Simulation summary

(11-20) wurtzite MgSe surface (P63mc), 10.5 Å thin film by rVV10 => ionization energy 6.33 eV
(11-20) ordered CuIn0.5Ga0.5O2 surface (P-3m1), 6.3 Å thin film by DFT-LDA => ionization energy 5.28 eV
WSSe (Imm2), ultrathin sheet, 2 layers thick by PBE+D3(BJ) => ionization energy 5.05 eV
(110) rock-salt AgCl surface, 9.6 Å thin film by HSE06@PBE => ionization energy 6.59 eV [experiment: AgCl (Fm-3m): ionisation energy = 6 eV (photoemission threshold)]
MgSn3O4 (Amm2), sheet, 1 layer by HSE06@PBE (remark: doubtful) => ionization energy 5.99 eV
InGaAlN3 (Cm), (010) surface, 4.9 Å film by GGA-PBEsol => ionization energy 5.25 eV
Mg2Cd2I5Cl3, sheet by GGA-PBEsol => ionization energy 6.10 eV
(100) ordered SrHf0.5Zr0.5O3 surface (I4/m), 8.6 Å thin film by HSE06@PBE => ionization energy 7.12 eV
(0001) alpha-Ga2O3 surface, 4.5 Å thin film by PW91 => ionization energy 6.26 eV
CdS (cadmium sulfide), (11-20)-oriented slab, ~8 Å thick, outermost S replaced by Te by DFT-LDA => ionization energy 5.87 eV
NiClI (R3m), sheet, 1 layer by HSE03 (remark: doubtful) => ionization energy 5.60 eV
WS2 (tungsten sulfide) (P63/mmc), ultrathin sheet, 3 layers thick by GGA-PBEsol => ionization energy 5.16 eV [experiment: WS2 (R3m): ionisation energy = 5.74 eV (film, 1 layer)]
CdCl2 (P-4m2), sheet, 1 layer by PBE+D3(BJ) => ionization energy 7.94 eV
(001) GeO2 surface (Pa-3), 7.1 Å thin film by PBEsol+D3 => ionization energy 7.96 eV
Pb4S3O, ultrathin sheet by RPBE => ionization energy 3.56 eV
Hf2ZrSe6 (hafnium zirconium selenide) (P-31m), ultrathin sheet, 3 layers thick by PBE+D3(BJ) => ionization energy 5.45 eV